Formula	Symmetry	System	experiment	Functional	Remark	Computed band gap [eV]
(010) Sr2UCu2S5 surface	C2/m, No. 12	7.8 Å thin film	-	HSE06	-	0.8
Ag2ClBr	I-42d	-	-	HSE06	-	2.3
(11-20) WRuB4 surface	P-6m2, No. 187	4.4 Å thin film	-	r2SCAN	-	0.0
(100) NaBeP surface	P4/nmm, No. 129	5.6 Å thin film	-	N12-SX	-	1.4
La2GeI2	P-3m1	sheet, 3 layers	-	HISS	-	0.8
Mg6CrWN8	Cm, No. 8	-	-	B3PW91	-	3.1
(101) ThCr2Si2-type BaRu2As2 surface	I4/mmm, No. 139	3.9 Å thin film	bulk BaRu2As2 (I4/mmm): band gap 0 eV (metallic, no gap)	vdW-DF	doubtful: the gap is so narrow that the bands may be crossed or inverted	0.1
Sc8Se5S	Immm, No. 71	-	-	PBEsol	-	0.0
Ir3Co	R-3m, No. 166	-	-	r2SCAN	-	0.0
LaCo2AsN	Cmcm, No. 63	-	band gap 0 eV (metallic, no gap)	HSEsol	-	0.0
(0001) Fe2Co2Al surface	R-3m, No. 166	4.1 Å thin film	-	TASK	-	0.0
(110) CuInSn surface	F-43m, No. 216	8.9 Å thin film	-	HSE06	-	0.0